When OsScSr2O6 (space group No. 11) is calculated with DFT (r2SCAN), the maximum on-site magnetic moment is 1.24 μB, the net magnetization is 0.00 T and the magnetic energy difference ΔE = E_other − E_FM (lowest-energy other order) is -121.8 meV per magnetic atom. In experiments on OsScSr2O6 (P21/c), the ordered moment is 1.6 μB (powder, for Os, neutron diffraction).
When alpha-manganese(IV) fluoride is calculated with r2SCAN+U (remark: the magnetic order is undecided), the maximum on-site magnetic moment is 2.36 μB, the net magnetization is 0.00 T and the magnetic energy difference ΔE = E_other − E_FM (lowest-energy other order) is 0.0 meV per magnetic atom.
We ran r2SCAN+U on Fe3NiF8 (space group No. 164) and found that its maximum on-site magnetic moment is 3.49 μB, its net magnetization is 0.82 T and its magnetic energy difference ΔE = E_other − E_FM (lowest-energy other order) is -13 meV per magnetic atom.
When MoCrSr2O6 (space group No. 12) is calculated with r2SCAN+U, the maximum on-site magnetic moment is 2.31 μB, the net magnetization is 0.00 T and the magnetic energy difference ΔE = E_other − E_FM (lowest-energy other order) is -20 meV per magnetic atom.
When CoRb2I4 (space group No. 11) is calculated with r2SCAN+U+rVV10, the maximum on-site magnetic moment is 2.58 μB, the net magnetization is 0.00 T and the magnetic energy difference ΔE = E_other − E_FM (lowest-energy other order) is -3 meV per magnetic atom.
When AgTiTe2 (space group P-3m1) is calculated with optB86b-vdW (remark: the magnetic order is undecided), the maximum on-site magnetic moment is 0.82 μB, the net magnetization is 0.12 T, the magnitude of the spin polarization at the Fermi level is 63 % and the magnetic energy difference ΔE = E_other − E_FM (lowest-energy other order) is -2 meV per magnetic atom.
When Ni10Mn5Y3 (space group No. 183) is calculated with r2SCAN+rVV10, the maximum on-site magnetic moment is 3.35 μB, the net magnetization is 0.29 T, the magnitude of the spin polarization at the Fermi level is 33 % and the magnetic energy difference ΔE = E_other − E_FM (lowest-energy other order) is -97 meV per magnetic atom.
When Ni9Re2La (space group No. 166) is calculated with DFT (r2SCAN), the maximum on-site magnetic moment is 0.53 μB, the net magnetization is 0.28 T, the magnitude of the spin polarization at the Fermi level is 17 % and the magnetic energy difference ΔE = E_other − E_FM (lowest-energy other order) is 12 meV per magnetic atom.
When thortveitite-type manganese(II) pyrovanadate is calculated with hybrid DFT (HSE06), the maximum on-site magnetic moment is 4.19 μB, the net magnetization is 0.00 T and the magnetic energy difference ΔE = E_other − E_FM (lowest-energy other order) is -4 meV per magnetic atom. As measured, Mn2V2O7 (alpha, triclinic, P-1) has an ordered moment of 5.19 μB (single crystal, for Mn, 4 K, single-crystal neutron diffraction refinement).
We ran DFT (r2SCAN) on CoFeCeP2 (space group No. 119) and found that its maximum on-site magnetic moment is 1.42 μB, its net magnetization is 0.18 T and its magnitude of the spin polarization at the Fermi level is 18 %.
When NiMn2Na3As3 (space group No. 129) is calculated with DFT (r2SCAN), the maximum on-site magnetic moment is 3.94 μB, the net magnetization is 0.00 T, the magnitude of the spin polarization at the Fermi level is 0.0 % and the magnetic energy difference ΔE = E_other − E_FM (lowest-energy other order) is -468 meV per magnetic atom.
We ran DFT (r2SCAN) on NaCr4VS8 (space group Cm) and found that its maximum on-site magnetic moment is 2.72 μB and its net magnetization is 0.00 T.